Simulation summary

We ran DFT-r2SCAN on HgAl2SiSb4 (I-4, No. 82) and found that its heat of formation is -0.05 eV atom⁻¹. When PaAu2Sn (I4/mmm, No. 139) is calculated with DFT-r2SCAN, the crystal density is 14.05 g/cm^3, the signed distance to the hull of all other phases (positive above) is 16 meV per atom, the cohesive energy of the solid is 4.55 eV atom⁻¹ and the density of states at the Fermi level is 0.79 per eV per atom. When K2LiCoH6 (R-3m, No. 166) is calculated with r2SCAN+rVV10, the crystal density is 2.24 g/cm^3, the signed distance to the hull of all other phases (positive above) is 26 meV per atom and the cohesive energy of the solid is 2.61 eV atom⁻¹. We ran r2SCAN, of the electrons alone, at long wavelengths on KBaTiNbO6 (R3m, No. 160) and found that its optical birefringence is 0.103 and its optical refractive index is 2.260. We ran r2SCAN+U on Li2AgCu3O6 (C2/m) and found that its shear modulus is 33 GPa and its E is 87 GPa. We ran a learned potential, harmonic, on a structure that the potential relaxed and DFT didn't on ScGeTaN4 (P41, No. 76) and found that its lowest Γ-point optical phonon frequency from a machine-learned potential (negative if imaginary) is 74 cm-1, its highest Γ-point phonon frequency without LO-TO splitting (machine-learning potential) is 832 cm-1, its MLIP-predicted frequency of the softest cell-doubling mode (negative for an unstable mode) is 71 cm-1, its most negative phonon frequency (MLIP, 0 if no imaginary modes) is 0 cm-1, its MLIP maximum phonon frequency is 833 cm-1 and its average phonon frequency from a machine-learning interatomic potential is 412 cm-1. When a (11-20) slab of W5ReC6 (P-62m, No. 189) is calculated with DFT-r2SCAN, the surface energy γ is 3.86 J/m2. When Cu3Ge2 (Pnma, No. 62) is calculated with DFT-r2SCAN, the crystal density is 7.96 g/cm^3, the signed distance to the hull of all other phases (positive above) is 100 meV per atom, the cohesive energy of the solid is 3.79 eV atom⁻¹ and the density of states at the Fermi level is 0.33 per eV per atom. When PbThMo10Re2Se4S12 (P-1, No. 2) is calculated with DFT-r2SCAN, the heat of formation is -0.89 eV atom⁻¹. When AgPtRhO4 (P2/m) is calculated with DFT-r2SCAN, the crystal density is 7.64 g/cm^3, the signed distance to the hull of all other phases (positive above) is 66 meV per atom and the cohesive energy of the solid is 4.24 eV atom⁻¹. When Mn3Al2Si4 (I4/mmm, No. 139) is calculated with r2SCAN+rVV10, the heat of formation is -0.30 eV atom⁻¹. We ran DFT-r2SCAN on the (101) surface of Cu5HgSn2Te4Se4 (P-42m) and found that its work function is 5.06 eV. When AgCuIn2S4 (I-4, No. 82) is calculated with DFT-HSE06, the a-axis lattice thermal conductivity at 300 K (BTE, HSE06) is 3.12 W/mK, the κL along b at 300 K (BTE, HSE06) is 3.12 W/mK, the HSE06 lattice thermal conductivity κ_lat in the c direction at 300 K from the phonon Boltzmann equation is 3.29 W/mK, the cutoff MFP giving half of the total lattice thermal conductivity at 300 K by the BTE with the HSE06 hybrid functional is 106.6 nm, the mean lattice contribution to the thermal conductivity at 300 K with all elements monoisotopic (Boltzmann equation, HSE06) is 3.18 W/mK and the four-phonon scattering fraction for heat-carrying phonons at 300 K (BTE, HSE06) is 29.5 %. In the lab, SiAs (C2/m) shows a band gap of 1.45 eV (powder, diffuse reflectance). When SiAs (R3m, No. 160) is calculated with DFT-HSE06, the calculated VBM–CBM gap is 0.93 eV. We ran DFT-r2SCAN on a (011) slab of ordered Ba0.25Sr0.75WON2 (P1, No. 1) (remark: may be polar) and found that its surface energy γ is 1.97 J/m2. We ran DFT-r2SCAN on Sc4SbSeBr4 (P2/c) and found that its optical transmission window width above the lowest-energy plasmon is 0.00 eV, its width of the energy window where the principal components of Re ε differ in sign is 0.71 eV, its chroma C* is 7, its CIELAB lightness is 42, its red–green coordinate a* is 4 and its CIELAB b* is -5. We ran Boltzmann transport at a constant relaxation time (r2SCAN's bands fitted to HSE06's, with spin-orbit coupling) on ThZr6Ni7In3PbBi3 (R3, No. 146) (temperature: 900, bands: hse06) and found that its intrinsic (undoped) thermoelectric power at 900 K is -174 uV/K. When TlSc3Te5 (C2/m, No. 12) is calculated with DFT-HSE06, the atomic volume is 32.7 Å³/atom. We ran DFT-r2SCAN on Cd2Si3Se7S (P1, No. 1) and found that its magnetic moment per atom is 0.00 Bohr magnetons per atom. We ran DFT-r2SCAN on Sr2Mn2BiSbH2 (P4mm) (remark: with a line 84% as strong at 745 cm⁻¹) and found that its frequency of the most intense infrared-active mode is 800 cm-1. When Mo3B4 (Immm) is calculated with DFT-PBEsol, the atomic volume is 9.5 Å³/atom. When the (311) surface of cubic Laves phase LuCo2 (Fd-3m) is calculated with DFT-r2SCAN, the surface energy γ is 1.84 J/m2. When YTaRu4SnGe (P4/mmm, No. 123) is calculated with DFT-r2SCAN, the shear modulus is 104 GPa and the E is 266 GPa. When Na2S (P63/mmc, No. 194) is calculated with HSE06+D3, the calculated VBM–CBM gap is 3.28 eV.